Simulation summary

With MACE-MPA-0 (machine-learned potential), we obtain for zirconium oxide [P42/nmc, tetragonal] (-2.4% isotropic strain within the (110) plane) an E_strained − E_unstrained of 17.71 meV per atom and an average of the two in-plane principal stresses (tension taken as positive) of -10.67 GPa.

Calculations on KAlZr2O6 [Amm2, orthorhombic] with r2SCAN meta-GGA yield a theoretical bandgap energy of 3.63 eV.

With r2SCAN meta-GGA, we obtain for ordered AlP0.375As0.625 [P2, monoclinic] (with the lattice vectors of Ga8P3As5) a CBM effective mass of 0.31 m0.

With PBE+D3(BJ), we obtain for TiSn3S7Se [P3m1, trigonal] (uniaxial strain ∥ [1-100]: -2.4%) an E_strained − E_unstrained of 4.513 meV per atom and a uniaxial normal stress (compression negative) of -2.718 GPa.

Calculations on rock-salt lead monotelluride with GGA-PBE yield a volumetric mass density of 7.873 g/cm^3, a nearest-neighbor distance averaged over all atoms of 3.281 Å, an a of 6.561 Å and an average of the 6 shortest interatomic distances from the Pb site of 3.281 Å. Experimentally, PbTe (Fm-3m) has a density of 8.16 g/cm³ (altaite, 293 K) and a = 6.45 Å (cubic NaCl type, 300 K).

With PBE+U, we obtain for EuZn3Si3 [P63/mmc, hexagonal] a theoretical gap between occupied and unoccupied bands at the sampled k-points (may overestimate the band gap, reported as 0 below 0.1 eV) of 0.00 eV.

Calculations on IrAl5 [R-3c, rhombohedral] (-0.8% isotropic strain within the (0001) plane) with GGA-PBEsol yield an electronic density of states near the Fermi level (within about 0.4 eV) of 0.396 states/eV per atom, an E_strained − E_unstrained of 1.552 meV per atom and an average of the two in-plane principal stresses (tension taken as positive) of -2.150 GPa.

Calculations on aluminium hydride [R-3c, rhombohedral] (4.5 GPa) with WC yield a lowest q = 0 optical phonon frequency ν_opt (minus sign if imaginary) of 275.5 cm-1.

With GGA-PBEsol, we obtain for niobium(IV) selenide [Pa-3, cubic] (3 GPa) a V/N of 20.5 A^3/atom. When NbSe2 (P-6m2) at ambient pressure is measured, the volume is 22.24 Å³/atom (diffraction).

Calculations on Ni3BP [Cmcm, orthorhombic] with GGA-PBE yield a maximum atom-resolved spin moment of 0.000 Bohr magnetons.

With GGA-PBEsol, we obtain for ordered Ge0.25Si0.75 [P3m1, trigonal] (0.5 GPa) a lowest q = 0 optical phonon frequency ν_opt (minus sign if imaginary) of 78.40 cm-1.

Calculations on chalcopyrite zinc tin diphosphide with GGA-PBE yield a reciprocal of the direction-averaged inverse hole effective mass of 0.133 m0, a GH of 38.97 GPa, a Young's modulus E in the Hill approximation of 97.40 GPa, an elastic stiffness coefficient c11 of 99.17 GPa and an elastic stiffness coefficient c12 of 47.36 GPa.

Calculations on Ni2InSb [Pmn21] (-3% uniaxial strain along [010]) with GGA-PBEsol yield an a of 3.803 Å, a b of 5.915 Å, a lattice parameter c of 5.755 Å, a volumetric mass density of 9.081 g/cm^3, a nearest-neighbor distance averaged over all atoms of 2.532 Å and a minimum first-shell coordination distance d_min of Sb of 2.471 Å.

With r2SCAN meta-GGA, we obtain for ordered Sc0.5In0.5N [R-3m, rhombohedral] ([0001] axis strained by -4.5%, remaining dimensions unchanged) a theoretical Eg^dir of 3.244 eV.

With SCAN, we obtain for La4Zr3O12 [R-3, rhombohedral] (+1% isotropic strain within the (0001) plane) a CBM effective mass of 1.70 m0.

Calculations on ordered Hf0.5Zr0.5O2 [Pc, monoclinic] (+1.5% isotropic strain within the (100) plane) with PET-OMAD-S (machine-learned potential) yield a V/N of 11.7 A^3/atom.